SmTiGe (P4/nmm): theory against experiment

Volume
- experiment: 21.45 Å³/atom (diffraction)
- calculated, DFT (r2SCAN): 22 Å³/atom